DFT results

r²SCAN run on Mn1 Sc2 Zn6 (space group P-3m1) finished: Bader partial charge averaged over Sc sites = 1.52 e, Bader partial charge averaged over Mn sites = -0.03 e, Bader partial charge averaged over Zn sites = -0.50 e
r²SCAN run on La2 O12 S3 (space group R-3c) finished: shortest S–O bond length = 1.47 Å, shortest La–O bond length = 2.39 Å
r²SCAN run on Co1 Ir1 Mn4 Si2 (space group P-4m2) finished: Bader partial charge averaged over Mn sites = 0.42 e, Bader partial charge averaged over Co sites = -0.37 e, Bader partial charge averaged over Ir sites = -1.45 e, Bader partial charge averaged over Si sites = 0.06 e
r2SCAN+rVV10 run on B1 C1 Pr2 (space group C2/m) finished: stiffness matrix element C11 = 60.2 GPa, stiffness matrix element C12 = 24.8 GPa, stiffness matrix element C13 = 22.9 GPa, stiffness matrix element C22 = 99.7 GPa, stiffness matrix element C23 = 26.3 GPa, stiffness matrix element C33 = 168 GPa
r2SCAN+rVV10 run on C10H9ClN2O (space group P-1) finished: conduction-band effective mass at 7° from [1−10] = 1.7 m_0, conduction-band effective mass at 6° from [110] = 3.8 m_0, electron effective mass along a direction 3° from the reciprocal axis c* = 15 m_0
HSE run on C6H5N3 (space group P21/m) finished: calculated band gap Eg = 3.91 eV
r²SCAN run on Al5 Ir6 Mg1 (space group Immm) finished: DOS at EF with SOC = 0.10 per eV per atom, spin-orbit-corrected cohesive energy E_coh = 5.80 eV atom⁻¹
r²SCAN run on O1 Sr1 (space group P6₃/mmc) finished: cell volume per atom = 16.9 Å3/atom [experiment: O1 Sr1 (Fm-3m): volume 17.18 Å³/atom (diffraction)]
r2SCAN+rVV10 run on Ag4HfSe4 (space group I-42m) finished: calculated band gap Eg = 1.23 eV
r2SCAN with spin–orbit coupling run on Ag3 K1 Na2 P2 (space group R-3m) finished: hole-band spin splitting = 0.00 meV, valence-band spin-splitting coefficient α = 0.00 eV Å, conduction-band spin splitting = 0.00 meV, conduction-band spin-splitting coefficient α = 0.00 eV Å
r2SCAN shifted to the HSE06 gap run on At1 Ca2 Na1 O6 (space group P2₁/c) finished: refractive index nb at 589 nm = 1.94, index of refraction at 589 nm for light polarized 18° from the c-axis = 1.96, index of refraction at 589 nm along a principal axis tilted 51° from a = 1.98
r2SCAN+rVV10 shifted to the HSE06 gap run on Cs1 Cu1 Te1 (space group C2/m) finished: calculated offset of the absorption onset above the band gap = 0.61 eV, energy at which direct absorption first reaches 10 per micrometre = 2.79 eV, coefficient of direct absorption for 589 nm light = 0.81 per μm, theoretical maximum power conversion efficiency of a 0.5 μm thick solar cell from direct absorption = 18.9 %
r2SCAN+rVV10 run on In2 Ni1 Te4 (space group P1) finished: calculated band gap with SOC = 0.00 eV
r2SCAN with spin–orbit coupling run on Ga2 Na3 O6 Rh1 (space group C2/m) finished: hole-band spin splitting = 0.00 meV, valence-band spin-splitting coefficient α = 0.00 eV Å, conduction-band spin splitting = 0.00 meV, conduction-band spin-splitting coefficient α = 0.00 eV Å
r²SCAN run on Cu1 Mg4 Y5 (space group P4/mmm) finished: magnetization = 0.035 T, spin polarization at EF = 8 %
r²SCAN run on Ti8Ni3Ag (space group P4/mmm) finished: cell volume per atom = 15.1 Å3/atom
r²SCAN run on Ba3 Fe2 O5 Te1 (space group P4/mmm) finished: net magnetization = 0.00 μB per atom
r²SCAN run on Cr1 Ni3 Rh12 (space group P4/mmm) finished: Cr 3d PDOS per atom integrated over occupied states = 4.9, occupied Cr 3d band center relative to the Fermi level = -2.39 eV, Ni 3d PDOS per atom integrated over occupied states = 8.7, occupied Ni 3d band center relative to the Fermi level = -2.22 eV, Rh 4d PDOS per atom integrated over occupied states = 8.2, occupied Rh 4d band center relative to the Fermi level = -3.06 eV
r2SCAN+rVV10 run on Ba2 Ge1 Se5 (space group P2₁/c) finished: electric field gradient Vzz at Ge = 5.50 ×10²¹ V/m², ηQ(Ge) = 0.35, magnitude of the Ge quadrupole coupling constant = 26.1 MHz, highest Ge NQR frequency = 4.31 MHz
r²SCAN run on Co1 O12 Pu3 Rb2 (space group R-3m) finished: average electron effective mass = 1.80 m_0
r²SCAN run on Gd2 O3 (space group R-3c) finished: electric field gradient Vzz at Gd = 11.7 ×10²¹ V/m², ηQ(Gd) = 0.00, magnitude of the Gd quadrupole coupling constant = 359 MHz, highest Gd NQR frequency = 180 MHz, electric field gradient Vzz at O = -0.84 ×10²¹ V/m², ηQ(O) = 0.39
r2SCAN+rVV10 run on O5 Se1 Tl12 (space group C2/m) finished: shortest Tl–O bond length = 2.52 Å, shortest Tl–Se bond length = 2.93 Å
r2SCAN shifted to the HSE06 gap run on LiTi2N3 (space group Immm) finished: refractive index along the a axis at 589 nm = 4.70, refractive index nb at 589 nm = 4.02, refractive index for 589 nm light polarised parallel to the c-axis = 3.99
r²SCAN run on Ag2 S4 Sr1 V1 (space group I222) finished: calculated band gap Eg = 0.00 eV